GW (G0W0@r²SCAN) predicts that tetragonal SrTiN$_{2}$ in P4/nmm, #129 (start: r²SCAN) has a computed VBM–CBM gap of 2.06 eV. In the lab, SrTiN2 (P4/nmm) shows a band gap of 1.63 eV (polycrystal, optical absorption edge).
RPBE predicts that the (010) surface of orthorhombic SmCoGa$_{4}$ in Cmcm, #63 has a C adsorption energy (RPBE) of 3.02 eV, an O adsorption energy (RPBE) of -0.95 eV and a RPBE adsorption energy difference E$_{ads}$(C) − E$_{ads}$(O) of 3.98 eV.
DFT (r2SCAN) gives monoclinic Nb$_{2}$V$_{2}$C$_{3}$ in C2/m, #12 a theoretical density of 6.73 g/cc, an E$_{compound}$ − E$_{competing}$ phases of 3 meV/atom, an E$_{coh}$ of 7.08 eV per atom and a DOS(E$_{F}$) of 0.50 per eV per atom.
DFT (r2SCAN) predicts that the (010) surface of ZrTi2O6 in P1 (another cut) has a γ$_{surf}$ of 1.19 J/m².